First-principles data

Crystal	Space group	Theory	Result	experiment
Al₂LaPt₂	P4/nmm, #129	DFT (PBEsol)	magnetization M 0.00 Bohr magnetons per atom	-
corundum-type gallia	-	DFT (PBEsol)	volume per atom 9.7 Å³ per atom	Ga2O3 (C2/m): volume = 10.44 Å³/atom (273 K, diffraction)